Calculated properties

At the DFT-LDA level, A15 Mo3Si in Pm-3n shows a formation energy of -0.4 eV per atom. In the lab, it shows a formation enthalpy of -116.4 kJ/mol (298 K, Knudsen effusion). At the HSE06 hybrid DFT level, L12 CrPd3 shows a magnetic moment of 0.1 μB per atom. According to r2SCAN meta-GGA, MgTiAuZn in F-43m (on the lattice of MgZrAuZn) has a mean distance to the nearest neighbour of 2.865 Å and a mean distance from the Ti site to its 8 nearest neighbours of 2.865 Å. According to DFT (PBEsol), Ti3VCN in Imm2 has an elastic Debye temperature of 674.0 K. At the DFT (PBEsol) level, Mn3FeNi2Al6 in Cmmm shows a density of 5.726 g/cm³, a mean distance to the nearest neighbour of 2.475 Å, a lattice constant a of 3.962 Å, a lattice constant b of 11.90 Å, a lattice constant c of 6.151 Å and a mean distance from Fe to its 8 nearest neighbours of 2.453 Å. According to r²SCAN-L, L12 ZrPt3 in Pm-3m has a volume of 17 Å³ per atom. When it is measured, the volume is 15.88 Å³/atom (diffraction). At the DFT (PBEsol) level, Cd3HgSb4As4 in R3m ((0001) in-plane biaxial strain of +4.5%) (remark: without LO-TO splitting) shows a highest zone-center phonon of 157 cm⁻¹. At the r2SCAN meta-GGA level, La3LuO6 in P3m1 shows a lowest optical phonon at the zone centre (negative if imaginary) of 58.22 cm⁻¹. At the DFT (PBEsol) level, Ti2PtPdGa2 in P-6m2 shows a lowest optical phonon at the zone centre (negative if imaginary) of 82.10 cm⁻¹. At the DFT (PBEsol) level, In2Ga2AsSb3 in Pmm2 shows a lowest optical phonon at the zone centre (negative if imaginary) of 37.74 cm⁻¹, a mean lattice thermal conductivity at 300 K of 9.317 W/(m K) and a mean lattice thermal conductivity at 300 K with a single isotope of each element of 9.378 W/(m K). According to DFT (PBEsol), Mg4GeSe2S3 in Cm has an electron effective mass of 0.14 electron masses. At the r²SCAN+D3(BJ)-ATM level, RbCa2O6At in R-3 (keeping the RbSr2O6At lattice) shows a calculated smallest direct gap of 1.848 eV. According to rev-vdW-DF2, Ag2AuCu2 in Cm has a calculated band gap of 0.0 eV. At the HSE06 hybrid DFT level, HfPtNiIn in F-43m shows a lowest optical phonon at the zone centre (negative if imaginary) of 61.58 cm⁻¹. At the r2SCAN meta-GGA level, Na2AcLuS4 in P2/m (keeping the Na2AcLuSe4 lattice) shows a lowest optical phonon at the zone centre (negative if imaginary) of 21.77 cm⁻¹. According to HSE06 hybrid DFT, RbRhS2 in R-3m has a calculated smallest direct gap of 2.309 eV. According to HLE17, CdMg3S3Se in Pmm2 has an electron effective mass of 0.31 electron masses. According to DFT (PBEsol), fcc Y in Fm-3m has a density of states within about 0.4 eV of the Fermi level of 1.541 states/eV per atom, a shear modulus (Hill average) of 24.46 GPa, a Young's modulus (Hill average) of 61.38 GPa, an elastic constant C11 of 61.20 GPa, an elastic constant C12 of 31.99 GPa and an elastic constant C44 of 34.54 GPa. In the lab, Y (P63/mmc) shows a shear modulus of 25.6 GPa (298 K) and a Young's modulus of 65 GPa. At the PET-OMat-S (machine-learned potential) level, Sb2Te3 in I41md (keeping the In2Te3 lattice) shows a lowest optical phonon at the zone centre (negative if imaginary) of -47.75 cm⁻¹. At the DFT (PBEsol) level, Y2PtAu in Fm-3m shows a bulk modulus of 109 GPa. According to r2SCAN meta-GGA, Zn2HfO4 in C2/m (+0.5% biaxial strain in the (010) plane) has a lowest optical phonon at the zone centre (negative if imaginary) of 84.45 cm⁻¹. According to TM, CsKCd2P2 in P-3m1 has a volume of 29 Å³ per atom. According to DFT (PBEsol), β-Sn3N4 in P63/m has an elastic constant C44 of 33.76 GPa, a highest zone-centre vibration of the computed cell of 760.8 cm⁻¹, a Poisson's ratio (Hill average) of 0.375, a Vickers hardness (empirical estimate) of 4.751 GPa, a longitudinal speed of sound in a polycrystal of 5.158 km/s and a transverse speed of sound in a polycrystal of 2.310 km/s. When Sn3N4 (Fd-3m) is measured, the nanoindentation hardness is 13 GPa (polycrystal, load 0.003 N, nanoindentation). At the MACE-MPA-0 (machine-learned potential) level, InGa4P2Bi3 in I-4m2 shows an elastic constant C44 of 27.73 GPa, a Poisson's ratio (Hill average) of 0.333, a longitudinal speed of sound in a polycrystal of 3.491 km/s, a transverse speed of sound in a polycrystal of 1.745 km/s and an elastic Debye temperature of 190.1 K. According to PBEsol+DMFT, ScZrTi2Sb2 in I4mm has a largest lasting moment of a d shell in the paramagnet of 0.376 μB, a largest instantaneous moment of a d shell of 1.697 μB and a mass enhancement of the quasiparticles of 1.292. At the BEEF-vdW level, CdI2-type MnO2 shows a formation energy of -1.7 eV per atom. When MnO2 (phase not stated) is measured, the formation enthalpy is -519.7 kJ/mol (298 K). At the GFN1-xTB (tight binding) level, ramsdellite-type TiO2 (P = 5 GPa) shows a lowest optical phonon at the zone centre (negative if imaginary) of 86.33 cm⁻¹. At the rVV10 level, Cu2MoBr6 in R-3 shows a lattice constant a of 6.629 Å, a lattice constant c of 18.53 Å, a density of 4.962 g/cm³ and a mean distance to the nearest neighbour of 2.408 Å. According to GFN1-xTB (tight binding), Ti4ZrN4 in I4/m (-4.5% biaxial strain parallel to (001), zero out-of-plane strain) has an energy relative to the unstrained cell of 68.60 meV/atom and a mean in-plane stress, positive in tension of -27.06 GPa. At the DFT (PBEsol) level, Cd2PbSe2S2 in Fmm2 shows a bulk modulus of 24 GPa. According to DFT (PBEsol), BaSn2Ge2 in I4/mmm has a density of states within about 0.2 eV of the Fermi level of 0.368 states/eV per atom, a Drude plasma energy (mean over directions) of 4.872 eV, a Drude plasma energy (in the basal plane) of 5.268 eV, a Drude plasma energy (along c) of 3.963 eV, a resistivity times mean free path, ρλ (mean over directions) of 17.56 10⁻¹⁶ Ω m² and a resistivity times mean free path, ρλ (in the basal plane) of 15.54 10⁻¹⁶ Ω m². According to DFT (PBEsol), TiAgB in Cmcm (+2.4% biaxial strain parallel to (100), zero out-of-plane strain) has a density of states within about 0.2 eV of the Fermi level of 0.441 states/eV per atom, an energy relative to the unstrained cell of 16.25 meV/atom and a mean in-plane stress, positive in tension of 8.250 GPa.